Computed values

Ag3NbS2TeSe (Cm), biaxially strained by +2% in the (001) plane
functional: r2SCAN meta-GGA
volume: 30.2 Å³/atom

BiO2 (C2/c), +1% [001] uniaxial strain
functional: DFT-LDA
volume: 14.0 Å³/atom
measured: unstrained BiO2 (C2/c): volume 13.98 Å³/atom (diffraction)

Zn3InAl (P6_3mc)
functional: SG4
volume: 17.0 Å³/atom

Mg4HgZnO6 (P-3m1)
functional: HSE06 hybrid DFT
volume: 10.2 Å³/atom